Simulation summary

Q: What does RPBE give for RbPb2PBr2 in P-6m2?
A: The volume per atom is 35.5 A^3/atom.

Task: estimate the PBEsol result for Na₃AsS₃ in R3c, no. 161.
Answer: volume per atom 21.7 A^3/atom
When Na3AsS3 (P213) is measured, the volume is 22.45 Å³/atom (diffraction).

Task: estimate the r2SCAN result for Nb2O5 in I4/mmm (at 2 GPa).
Answer: volume per atom 18.6 A^3/atom
As measured, Nb2O5 (C2/c) at ambient pressure has a volume of 11.91 Å³/atom (diffraction).

Q: What does PBEsol give for NbSF2 in P4/mmm (-3% biaxial strain in the (001) plane)?
A: The volume per atom is 18.1 A^3/atom.

Task: estimate the MACE-MPA-0 (machine-learned potential) result for YSc₂AlN₄ (yttrium scandium aluminum nitride) in Pmm2, no. 25.
Answer: volume per atom 11.8 A^3/atom

Task: estimate the PBEsol result for ordered Cd₀.₅Hg₀.₅Te in Cm, no. 8 (Cm ordered phase, 39% dissimilar pairs).
Answer: volume per atom 34.3 A^3/atom

Task: estimate the optB88-vdW result for TiSnAs2Te2 in Imm2.
Answer: volume per atom 25.6 A^3/atom

Task: estimate the PBEsol result for InPb₄Te₅ (indium lead telluride) in I4/mmm, no. 139.
Answer: volume per atom 32.7 A^3/atom